When ordered Rb₀.₂Na₀.₈I in No. 12 is calculated with DFT-HSE06, the mean atomic volume is 37.6 Å³/atom.
We ran GFN1-xTB (tight binding) on TiSe₂S in No. 11 and found that its mean atomic volume is 17.6 Å³/atom.
We ran DFT-PBEsol on ScCo in No. 221 and found that its mean atomic volume is 14.5 Å³/atom. Experiment gives it a volume of 15.55 Å³/atom (diffraction).
When Pd2CoCuO4 in P2/m is calculated with DFT-PBEsol (remark: doubtful), the mean atomic volume is 10.5 Å³/atom.